{"formula": "tungsten rhenium sulfide WReS4", "sg": "P-6m2", "case": "at a pressure of 6 GPa", "xc": "rev-vdW-DF2", "atomic volume [Å^3/atom]": 16}
{"formula": "ordered Ge2.5Si0.5N4", "sg": "I-4", "case": "biaxially strained by +2% in the (001) plane, cell otherwise fixed", "xc": "LAK", "computed Eg^dir [eV]": 2.828}
{"formula": "Mo-W compound MoW2", "sg": "Fmmm", "case": "cell parameters taken from TaW2", "xc": "PBEsol", "density of states N(E) averaged over approximately EF ± 0.2 eV [states/eV per atom]": 0.502, "mean carrier speed at the Fermi energy [10⁵ m/s]": 7.503, "ħω_p (directional average) [eV]": 7.389, "ρ0λ averaged over transport directions [10⁻¹⁶ Ω m²]": 7.931}
{"formula": "wurtzite MgTe", "sg": "P63mc", "case": "-3.6% biaxial strain in the (0001) plane, other dimensions held", "xc": "HSEsol", "computed Eg^dir [eV]": 3.404, "observed": "unstrained MgTe (β, wurtzite, P63mc): band gap 3.49 eV (direct)"}
{"formula": "Ru-Cu-Al compound RuCuAl4", "sg": "P4/mmm", "xc": "PBE", "lattice parameter a [Å]": 4.313, "unit cell dimension c [Å]": 5.432, "calculated density [g/cm^3]": 4.480, "mean nearest-neighbor separation [Å]": 2.541}
{"formula": "SiBr4", "sg": "P21/c", "case": "at 1.5 GPa", "xc": "r2SCAN+D3(BJ)", "atomic volume [Å^3/atom]": 29, "observed": "SiBr4 (P21/c) at ambient pressure: volume 33.91 Å³/atom (147 K, diffraction)"}
{"formula": "silver aluminum indium telluride Ag2AlInTe4", "sg": "I-4", "case": "-1.6% equibiaxial strain in (001)", "xc": "PBE", "atomic volume [Å^3/atom]": 33}
{"formula": "ordered Ge0.25Si0.75O2", "sg": "Cmmm", "xc": "GW (G₀W₀@PBE)", "computed band-gap energy [eV]": 6.6}
{"formula": "lead zirconium tin oxide Pb2ZrSnO6", "sg": "Pmm2", "xc": "PBEsol", "atomic volume [Å^3/atom]": 14}
{"formula": "cubic SrSnO3", "xc": "PBE", "electron effective mass m* [m_e]": 0.19}
{"formula": "ordered CdS0.5Se0.5", "sg": "R3m", "case": "-3% equibiaxial strain in (0001)", "xc": "PBEsol", "remark": "without LO-TO splitting", "highest Γ-point phonon frequency [cm-1]": 276}
{"formula": "Ta2NbSe2Te4", "sg": "Cm", "xc": "LDA", "remark": "doubtful: it includes the strain energy of another functional's geometry", "E_f [eV/atom]": -0.6}
{"formula": "ordered Sn0.5Si0.5Se2", "sg": "I-4", "xc": "r2SCAN", "remark": "doubtful", "directional harmonic mean hole mass ⟨1/mh*⟩⁻¹ [m_e]": 0.708}
{"formula": "Janus SnSSe", "sg": "P3m1", "case": "+0.5% equibiaxial strain in (0001)", "xc": "PET-OMAD-S+D3(BJ) (machine-learned potential)", "atomic volume [Å^3/atom]": 22}
{"formula": "Cr2SbTe", "sg": "P-6m2", "xc": "PBEsol", "atomic volume [Å^3/atom]": 20}
{"formula": "rock-salt PbSe", "sg": "Fm-3m", "case": "-1% biaxial strain in the (001) plane", "xc": "PBE+rVV10L", "remark": "without LO-TO splitting", "highest Γ-point phonon frequency [cm-1]": 61, "observed": "unstrained PbSe (Fm-3m): zone-centre TO phonon 44 cm⁻¹ (300 K)"}
{"formula": "Ni-Cu-In compound NiCuIn4", "sg": "I422", "xc": "PET-OMat-S (machine-learned potential)", "atomic volume [Å^3/atom]": 19}
{"formula": "Pb3WO5BrCl", "sg": "Cmcm", "case": "-3% equibiaxial strain in (010)", "xc": "r2SCAN", "remark": "doubtful", "electron effective mass m* [m_e]": 1.49}
{"formula": "magnesium zinc aluminum oxide MgZnAl4O8", "sg": "F-43m", "xc": "PBE", "lattice parameter a [Å]": 8.172, "calculated density [g/cm^3]": 3.963, "mean nearest-neighbor separation [Å]": 1.939, "minimum distance from O to its nearest neighbors [Å]": 1.932, "largest O–ligand distance in the first coordination shell [Å]": 1.973}
{"formula": "GeSi2O6", "sg": "C2", "case": "under uniaxial strain of -1% in the [100] direction", "xc": "PBE0@PBE", "computed band-gap energy [eV]": 7.1}
{"formula": "Bi-IV", "sg": "Cmce", "case": "-0.5% biaxial strain in the (100) plane", "xc": "PBEsol", "density of states N(E) averaged over approximately EF ± 0.2 eV [states/eV per atom]": 0.542, "mean in-plane stress (negative in compression) [GPa]": -0.410}
{"formula": "hafnium zirconium titanium oxide HfZr2TiO8", "sg": "I-42m", "xc": "MACE-MPA-0 (machine-learned potential)", "lowest zone-centre optic mode frequency (negative when imaginary) [cm-1]": 89.10}
{"formula": "La-Y-Co-Sn compound LaYCo6Sn4", "sg": "P6/mmm", "xc": "PET-OMat-S (machine-learned potential)", "C44 [GPa]": 66.21, "ν_VRH": 0.254, "polycrystalline longitudinal sound velocity [km s⁻¹]": 5.038, "polycrystalline shear wave velocity [km s⁻¹]": 2.894, "θD^el [K]": 366.1}
{"formula": "AgInSn2", "sg": "P-6m2", "xc": "PBEsol", "E_f [eV/atom]": 0.0}